Calculations on ZrO2 (space group P42/nmc) (at 5 GPa) with PBEsol yield an average volume per atom of 10.8 Å³/atom. Experimentally, ZrO2 (P42/nmc) at ambient pressure has a volume of 11.13 Å³/atom (diffraction). With LDA, we obtain for L21 InPd₂Sc an average volume per atom of 16.5 Å³/atom. With SevenNet-0 (machine-learned potential), we obtain for alpha-strontium an average volume per atom of 54.9 Å³/atom. As measured, Sr (Fm-3m) has a volume of 56.32 Å³/atom (diffraction). With PBEsol, we obtain for AlAs₃Ga₂ (space group I-4m2) an average volume per atom of 22.8 Å³/atom.